DFT results

- cubic Tl2WBr6 (Fm-3m, no. 225): r²SCAN lattice constant a 10.34 Å, theoretical density 6.442 g/cm^3, average nearest-neighbor distance 2.769 Å, minimum first-shell coordination distance d_min of W 2.516 Å, maximum distance from W to its first-shell neighbors 2.516 Å
- Ba2Au3In4Ga (P-4m2): r²SCAN lattice constant a 4.863 Å, c-axis length 11.15 Å, theoretical density 8.782 g/cm^3, average nearest-neighbor distance 2.953 Å, minimum first-shell coordination distance d_min of In 2.748 Å, maximum distance from In to its first-shell neighbors 2.819 Å
- monoclinic Mo2WRu4Co (C2/m, no. 12), at 10 GPa: r²SCAN lattice constant a 7.482 Å, b 7.635 Å, c-axis length 5.322 Å, theoretical density 12.85 g/cm^3, average nearest-neighbor distance 2.661 Å, minimum first-shell coordination distance d_min of Ru 2.661 Å
- rhombohedral MnPt2Al4 (R-3m, no. 166): PBEsol lattice constant a 4.212 Å, c-axis length 20.27 Å, theoretical density 8.846 g/cm^3, average nearest-neighbor distance 2.533 Å
- BaLuP2O8 (P-3m1), +2% biaxial strain in the (0001) plane: r²SCAN lattice constant a 5.464 Å, c-axis length 7.440 Å, theoretical density 4.336 g/cm^3, average nearest-neighbor distance 1.704 Å, minimum first-shell coordination distance d_min of Lu 2.187 Å, maximum distance from Lu to its first-shell neighbors 2.187 Å
- rhombohedral ordered Ge0.5Sn0.5S0.5Te0.5 (R3m, no. 160): HSE06 lattice constant a 4.128 Å, c-axis length 42.94 Å, theoretical density 5.519 g/cm^3, average nearest-neighbor distance 2.768 Å, minimum first-shell coordination distance d_min of S 2.724 Å, maximum distance from S to its first-shell neighbors 3.229 Å
- trigonal ordered Ga0.625Al0.375Te0.125Se0.875 (P3m1, no. 156), at 3 GPa: HSE06+D3 lattice constant a 3.730 Å, c-axis length 31.24 Å, theoretical density 4.898 g/cm^3, average nearest-neighbor distance 2.439 Å, minimum first-shell coordination distance d_min of Se 2.426 Å, maximum distance from Se to its first-shell neighbors 2.441 Å
- monoclinic C14H24N2NiO15P4 (C2/c, no. 15), at 0.5 GPa: r²SCAN+rVV10 lattice constant a 18.57 Å, b 17.31 Å, c-axis length 7.105 Å, theoretical density 1.986 g/cm^3, average nearest-neighbor distance 1.171 Å, minimum first-shell coordination distance d_min of N 1.331 Å
- orthorhombic C2N2Te3 (Pnma, no. 62), at 1 GPa: r²SCAN+rVV10 lattice constant a 9.952 Å, b 14.34 Å, c-axis length 4.655 Å, theoretical density 4.347 g/cm^3, average nearest-neighbor distance 1.643 Å, minimum first-shell coordination distance d_min of C 1.164 Å
- brannerite-type ZnV2O6 (C2/m), -3% biaxial strain in the (010) plane: r²SCAN lattice constant a 8.983 Å, b 3.572 Å, c-axis length 6.377 Å, theoretical density 4.609 g/cm^3, average nearest-neighbor distance 1.743 Å, minimum first-shell coordination distance d_min of O 1.664 Å [measured: ZnV2O6 (monoclinic ambient phase, C2/m): a = 9.265, b = 3.524, c = 6.589 Å (300 K, powder XRD, on the paper's own axes); unstrained ZnV2O6 (C2): density = 4.38 g/cm³ (single crystal, X-ray density)]
- trigonal ordered In0.25Al0.75Sb0.75As0.25 (P3m1, no. 156): r²SCAN lattice constant a 4.334 Å, c-axis length 14.33 Å, theoretical density 4.532 g/cm^3, average nearest-neighbor distance 2.621 Å, minimum first-shell coordination distance d_min of Sb 2.661 Å, maximum distance from Sb to its first-shell neighbors 2.820 Å
- LiLu2NbO6 (P21/c), +0.8% biaxial strain in the (010) plane: HSE06 lattice constant a 5.297 Å, b 5.479 Å, c-axis length 9.510 Å, theoretical density 7.663 g/cm^3, average nearest-neighbor distance 2.024 Å, minimum first-shell coordination distance d_min of Lu 2.179 Å